{"compound": "Ge₂Te₅", "space_group": "C2/m, #12", "method": "r²SCANh", "calculated band gap [eV]": 0.7}
{"compound": "Nb3Ta2Mo4", "space_group": "P-3m1", "method": "PBEsol", "resistivity ρ at 300 K [μΩ·cm]": 7}
{"compound": "Ga₃AlP₂Sb₂", "space_group": "Pmm2, #25", "method": "PBEsol", "remark": "doubtful: the gap is so narrow that the bands may be inverted", "harmonic average of the effective mass of holes over crystal directions [m_0]": 0.105}
{"compound": "La₂CoNiO₆", "space_group": "R3̄, #148", "method": "AM05", "DOS within ~0.2 eV of E_F [states/eV per atom]": 0.649, "degree of spin polarisation around E_F [%]": -57.52, "largest single-site spin moment (m_max) [μB]": 0.966}
{"compound": "Cr₇Ge", "space_group": "Pm3̄, #200", "system": "ε_biax = -0.5% in the (001) plane", "method": "r2SCAN", "remark": "without LO-TO splitting", "highest phonon wavenumber at q = 0 (without LO–TO splitting) [cm⁻¹]": 335}
{"compound": "rock-salt GaTe", "space_group": "Fm-3m", "system": "+2.25% biaxial strain in the (001) plane", "experiment": "unstrained GaTe (monoclinic layered, C2/m): highest zone-centre phonon = 280 cm⁻¹ (300 K, Raman spectroscopy)", "method": "r2SCAN", "remark": "without LO-TO splitting", "highest phonon wavenumber at q = 0 (without LO–TO splitting) [cm⁻¹]": 104}
{"compound": "Cu₂TlAlTe₄", "space_group": "I4̄2m, #121", "method": "PET-OMAD-S+D3(BJ) (machine-learned potential)", "modulus of rigidity (Hill average) [GPa]": 18.40, "Hill Young's modulus E_H [GPa]": 49.67, "C11 [GPa]": 70.21, "C12 [GPa]": 47.78, "C13 [GPa]": 48.09, "C33 [GPa]": 67.73}
{"compound": "LuMoN3", "space_group": "Ama2", "method": "r2SCAN", "harmonic average of the effective mass of holes over crystal directions [m_0]": 0.780}
{"compound": "Pt2CuIn", "space_group": "Fm-3m", "method": "HSE06", "calculated band gap [eV]": 0.0}
{"compound": "Ti₄InGa", "space_group": "C2/m, #12", "method": "PBEsol", "remark": "without LO-TO splitting", "highest phonon wavenumber at q = 0 (without LO–TO splitting) [cm⁻¹]": 284}
{"compound": "SrCuSi", "space_group": "P4/nmm, #129", "method": "PBEsol", "DOS within ~0.2 eV of E_F [states/eV per atom]": 0.488, "Drude ħω_p (rms average over x, y and z) [eV]": 4.108, "unscreened plasma energy in the basal plane [eV]": 4.874, "intraband plasma frequency ω_p (E ∥ c) [eV]": 1.765, "mean ρ_0 × λ over crystal directions [10⁻¹⁶ Ω m²]": 15.92, "in-plane ρλ product [10⁻¹⁶ Ω m²]": 11.34}
{"compound": "CaRuO₄", "space_group": "I4₁/a, #88", "system": "ε_biax = -0.5% in the (001) plane", "method": "r2SCAN", "lowest zone-center optical phonon frequency (negative if imaginary) [cm⁻¹]": 59.50}
{"compound": "CsK₃AuCl₃", "space_group": "Pm3̄m, #221", "system": "ε_biax = +3% in the (111) plane", "method": "LDA", "total energy per atom referenced to zero strain [meV/atom]": 3.189, "⟨σ_∥⟩ (tension positive) [GPa]": 0.531}
{"compound": "WO3", "space_group": "Pm-3m", "system": "+2.4% biaxial strain in the (111) plane", "experiment": "unstrained WO3 (P21/c): volume = 13.22 Å³/atom (diffraction)", "method": "PBEsol+SOC", "mean atomic volume [Å3/atom]": 14}
{"compound": "GaAlB₂Sb₄", "space_group": "Cm, #8", "method": "PET-MAD-S 1.6 (machine-learned potential)", "B_0 [GPa]": 71}
{"compound": "YTiPt", "space_group": "P4/nmm, #129", "method": "r2SCAN", "mean atomic volume [Å3/atom]": 22}
{"compound": "Cu₂ZnI₄", "space_group": "P4̄2m, #111", "method": "PBEsol", "Debye temperature derived from elastic moduli [K]": 168.0}
{"compound": "CaMgZn₂Al", "space_group": "I4̄m2, #119", "method": "HSE06", "mean atomic volume [Å3/atom]": 21}
{"compound": "ScRuNiGa", "space_group": "F-43m", "method": "GAM", "lowest zone-center optical phonon frequency (negative if imaginary) [cm⁻¹]": 198.5}
{"compound": "Au₃Zn", "space_group": "P6₃/mmc, #194", "method": "AM05", "DOS within ~0.2 eV of E_F [states/eV per atom]": 0.293}
{"compound": "Au₃BiTe₄", "space_group": "C2/m, #12", "method": "r2SCAN", "lowest zone-center optical phonon frequency (negative if imaginary) [cm⁻¹]": -49.11}
{"compound": "GaNbO₄", "space_group": "Cmcm, #63", "method": "r2SCAN", "calculated direct band gap [eV]": 4.412}
{"compound": "trigonal BaSi₂", "space_group": "P3̄m1, #164", "method": "r2SCAN", "lowest zone-center optical phonon frequency (negative if imaginary) [cm⁻¹]": 138.6, "ab-plane electron-phonon resistivity at room temperature [μΩ·cm]": 27.86, "phonon-limited electrical resistivity ρ_c at room temperature [μΩ·cm]": 48.41, "dimensionless electron–phonon coupling λ_el-ph": 0.343, "conduction-electron mean free path at room temperature [nm]": 9.232}
{"compound": "GaAl3AsBi3", "space_group": "P3m1", "method": "LDA", "lowest zone-center optical phonon frequency (negative if imaginary) [cm⁻¹]": 30.49}